- CrGa (Fd-3m): PBEsol volume 13 A^3/atom; vs measured: CrGa (R-3m): volume 13.78 Å³/atom (diffraction)